Compound & Space group & System & Theory & Remark & Result & measured \\
\hline
hexagonal Ti3CrMo2N6 & P-6 & ε_biax = +1.5% in the (0001) plane, all other strains zero & GGA-PBEsol & - & ⟨dNN⟩ 2.008 Å; shortest Cr–neighbor distance in the first coordination shell 2.060 Å; longest Cr bond length in the first coordination shell 2.060 Å & - \\
SnSiO4 & Pmn21 & - & SCAN & - & E_f -2.30 eV/atom & - \\
rhombohedral SrAl2TiO6 & R32 & at a pressure of 12 GPa & PET-OMAD-S (machine-learned potential) & - & volume 9.4 A^3/atom & - \\
SrPb2TeO6 & Fm-3m & - & GGA-PBE & - & conduction-band effective mass 0.35 mₑ & - \\
CuO & Fm-3m & at 4 GPa & GGA-PBEsol & without LO-TO splitting & ω_max(Γ) 394 cm^-1 & CuO (monoclinic tenorite, C2/c) at ambient pressure: highest zone-centre phonon 633.5 cm⁻¹ (powder, in situ Raman) \\
monoclinic Mg4SSe3 & Cm & - & GGA-PBEsol & - & mean Mg-site bond distance (CN = 4) 2.540 Å & - \\
cubic VCoSi & F-43m & - & GGA-PBEsol & - & E_f -0.60 eV/atom & - \\
tetragonal KNaH2 & P4/mmm & - & PET-OMat-S (machine-learned potential) & without LO-TO splitting & ω_max(Γ) 796 cm^-1 & - \\